Simulation summary

Formula	Space group	Method	Volume [Å³/atom]	measured
Ge2Mg2S3Te	Cm	DFT-PBEsol	20.6	-
AgScGe	P6̄2m	DFT (r2SCAN)	18.4	-
PdPt5AlIn	Immm	hybrid DFT (HSE06)	15.3	-
HgEu	Pm3̄m	PET-OMat-S (machine-learned potential)	29.6	volume 29.21 Å³/atom (diffraction)
Lu₃YCa₂O₈	Cm	DFT-PBEsol	13.4	-
SrRuAlO6	P312	MACE-MPA-0 (machine-learned potential)	13.7	-
Pb4CdTeS4	Immm	MACE-MPA-0 (machine-learned potential)	27.5	-
Cs2SnHg2Te4	C2/m	DFT (r2SCAN)	38.8	-
SnLa₆Mg	P4/mmm	OFR2	31.7	-
YLuSi2	Pm	optPBE-vdW	21.1	-
SnPtSc	P6̄2m	MS2	19.2	SnPtSc (P-62c): volume 19.13 Å³/atom (diffraction)
AgCu₇	P6̄m2	DFT-PBEsol	12.1	-
Sn₂SeSO₁₀	C2	DFT-PBEsol	13.8	-
U₂O₂Cl₅	Cmmm	DFT-PBEsol	25.8	-
Ga₄NP₃	P3m1	DFT-PBEsol	17.8	-
MgZn4Se5	I-4	PET-OMat-S (machine-learned potential)	24.3	-